Computed values

r2SCAN+D3(BJ) run on akimotoite (MgSiO3), [11-20]–[0001] shear strain: +6.75% finished: theoretical minimum vertical band gap = 7.266 eV [experiment: unstrained MgSiO3 (enstatite, Pbca): band gap 8.8 eV (300 K, normal-incidence specular reflectance)]
GGA-PBEsol run on zinc-blende InSb, +4.5% biaxial strain in (111), no Poisson relaxation finished: strain energy per atom = 40.19 meV/atom, direction-averaged in-plane stress σip (positive for tension) = 3.725 GPa
GFN1-xTB (tight binding) run on SnSi9 in I-4 finished: bulk elastic modulus = 86 GPa
HSE run on Sc6Se3Te2O in C2/m, monoclinic finished: theoretical energy gap = 0.0 eV
LDA run on AuCOBr in Pmmn, orthorhombic (remark: doubtful: it relaxed to a cell whose proportions differ from the given one's by over 8%; without LO-TO splitting) finished: top zone-centre optical mode = 2151 cm⁻¹
LC-ωPBE run on zinc-blende AlP in F-43m, cubic, +3.6% [111] uniaxial strain finished: theoretical energy gap = 6.6 eV [experiment: unstrained AlP (F-43m): band gap 2.45 eV (300 K)]
r²SCAN run on Ca2AuGa in Fm-3m finished: electronic density of states near the Fermi level (within about 0.2 eV) = 0.513 states/eV per atom, mean Fermi speed = 8.361 10⁵ m/s, Drude plasma energy ħω_p averaged over directions = 6.495 eV, mean ρ0 × λ over crystal directions = 10.36 10⁻¹⁶ Ω m²
GGA-PBEsol run on ZrSn3S7Se in R3m, rhombohedral finished: average volume per atom = 24 Å3/atom
GGA-PBEsol run on SrCa2I6 in P-6, hexagonal finished: bulk elastic modulus = 30 GPa
LDA run on MgCN2 in P63/mmc, hexagonal, at 3 GPa finished: average volume per atom = 10 Å3/atom
r2SCAN+D3(BJ)+SOC run on Cs2ZrCl6 in P-3m1, trigonal finished: average volume per atom = 30 Å3/atom [experiment: Cs2ZrCl6 (Fm-3m): volume 31.31 Å³/atom (diffraction)]
HSE run on MnPtF6 in R-3, rhombohedral, +1% [11-20] uniaxial strain finished: highest Γ-point phonon frequency of the simulation cell = 645.1 cm⁻¹, maximum site-projected spin moment = 4.437 μB
r²SCAN run on Rb2CaCdAs2 in P-4m2, tetragonal (remark: without LO-TO splitting) finished: top zone-centre optical mode = 233 cm⁻¹
r2SCAN+rVV10 run on Be3Zn3Se5Te in P3m1, trigonal finished: reciprocal of the direction-averaged inverse hole effective mass = 0.328 m₀
GGA-PBEsol run on ScZr2 in I4/mmm, tetragonal finished: enthalpy of formation = 0.0 eV atom⁻¹
HSE06+D3 run on Au2SiS3 in Cmc21, orthorhombic finished: theoretical energy gap = 2.3 eV
GGA-PBEsol run on B2NP in Pmc21, orthorhombic, -2.4% biaxial strain parallel to (100) finished: strain energy per atom = 20.86 meV/atom, direction-averaged in-plane stress σip (positive for tension) = -16.72 GPa
SevenNet-0 (machine-learned potential) run on fluorite-type PtGa2 in Fm-3m, +2% uniaxial strain along [001] finished: average volume per atom = 18 Å3/atom [experiment: unstrained PtGa2 (Fm-3m): volume 17.21 Å³/atom (diffraction)]
GGA-PBEsol run on NbAg4 in I4/m, tetragonal (remark: without LO-TO splitting) finished: top zone-centre optical mode = 186 cm⁻¹
r2SCAN+SOC run on Ca6Cu2AuBi3 in Immm (remark: doubtful: so small a gap may close between the k-points) finished: theoretical energy gap = 0.1 eV
PBE0 run on ZnSnN2 in I-42d, tetragonal, cell parameters taken from ZnTiN2 finished: theoretical minimum vertical band gap = 2.203 eV
HISS run on CoAl4 in R-3m, rhombohedral (remark: doubtful: the run may have ended in a false, metastable or unconverged electronic or spin state) finished: electronic density of states near the Fermi level (within about 0.2 eV) = 0.255 states/eV per atom, spin polarization P close to the Fermi level = -6.84 %, maximum site-projected spin moment = 1.741 μB
WC run on ordered Ag2Te0.5Se0.5 in P4mm, tetragonal finished: theoretical energy gap = 1.0 eV
PET-MAD-S 1.6 (machine-learned potential) run on YCuIn3 in I4mm, tetragonal finished: enthalpy of formation = -0.4 eV atom⁻¹